zinc-blende CdSe (space group F-43m) | PBEsol+D3(BJ) | Poisson's ratio (Hill) 0.400 | polycrystalline longitudinal sound velocity 3.585 km s⁻¹ | aggregate shear-wave velocity V_S 1.462 km s⁻¹ | Debye temperature from elastic constants 164.1 K; vs measured: CdSe (P63mc): Poisson's ratio = 0.37, longitudinal speed of sound = 3.68 km/s (polycrystal, 295 K, ultrasonic pulse-echo), transverse speed of sound = 1.54 km/s (300 K), Debye temperature = 180 K
InScTe3 (space group P3m1) | PBE+D3(BJ) (remark: doubtful: the gap is so narrow that the bands may be inverted) | hole effective mass (harmonic mean over directions) 0.599 m₀